First-principles data

Sb3AlN3P [No. 156] by DFT (r2SCAN) → average volume per atom 20.8 Å3/atom
YCuSnSe2S [No. 9] by CAM-B3LYP → average volume per atom 25.1 Å3/atom
BNbO4 [No. 216] by WC → average volume per atom 18.5 Å3/atom [experimental value: BNbO4 (I41/amd): volume 8.81 Å³/atom (diffraction)]
D022 VNi3 [No. 139] by DFT (LDA) → average volume per atom 10.4 Å3/atom [experimental value: volume 11.31 Å³/atom (diffraction)]